First-principles data

Calculations on the barium fluoride BaF2 in P-62m with r²SCAN yield a cell volume per atom of 17.8 A^3/atom. Measurements on BaF2 (Fm-3m) find a volume of 19.86 Å³/atom (diffraction).
Calculations on CuMgScS3 in P63mc with r²SCAN+rVV10 yield a cell volume per atom of 18.0 A^3/atom.
Calculations on the rubidium potassium aluminum fluoride Rb2KAlF6 in Fm-3m with r²SCAN yield a r2SCAN high-frequency relative permittivity of 1.98.
Calculations on wurtzite CdS with a fit to the RPA's screening (on r²SCAN's bands) yield a screening wave vector of 1.24 Å⁻¹.
With HSE, we obtain for delta-UO3 a cell volume per atom of 17.3 A^3/atom. Measurements on it find a volume of 17.82 Å³/atom (diffraction).
With r²SCAN+rVV10, we obtain for the tin bromide SnBr2 in Pnma an enthalpy of formation of -0.79 eV atom⁻¹. Measurements on SnBr2 (Pnma) find a formation enthalpy of -63.6 kcal/mol (single crystal, 298 K).
Calculations on CaCuSF in P4/nmm with HSE yield a calculated Eg^dir of 2.81 eV, a ρ of 4.20 g/cm^3 and a formation energy with respect to competing phases of 6 meV atom⁻¹.
Calculations on the (100) surface of Bi2OCl2F2 in P-1 with r²SCAN+rVV10 yield a specific surface energy of 0.19 J m-2.
Calculations on the cesium mercury sulfide Cs2Hg6S7 in P42nm with r²SCAN+rVV10 yield a cell volume per atom of 28.3 A^3/atom. When it is measured, the volume is 27.62 Å³/atom (215 K, diffraction).
Calculations on Hf3Ta2O11 in P-1 with r²SCAN yield a ρ of 9.84 g/cm^3 and a cohesive energy per atom of 7.43 eV atom⁻¹.
With r²SCAN+rVV10, we obtain for the lithium yttrium chloride Li3YCl6 in R3 a net magnetization of 0.00 Bohr magnetons per atom.
With HSE, we obtain for Rb2TlGaF6 in F-43m a cell volume per atom of 18.8 A^3/atom.
Calculations on the cesium potassium molybdenum fluoride Cs2KMoF6 in Fm-3m with r²SCAN yield a calculated Eg^dir of 3.12 eV.
With HSE, we obtain for the magnesium tin fluoride MgSn2F6 in P21/c a calculated Eg^dir of 5.05 eV.
With an optimally tuned hybrid (PBE-based), we obtain for the cesium scandium indium bromide Cs2ScInBr6 in Fm-3m a short-range HFX fraction αSR (tuned) of 46.5 % and a Wannier function spread (tuning orbital) of 1.88 Å².
With HSE, we obtain for the thallium indium fluoride Tl3InF6 in Fm-3m a net magnetization of 0.00 Bohr magnetons per atom.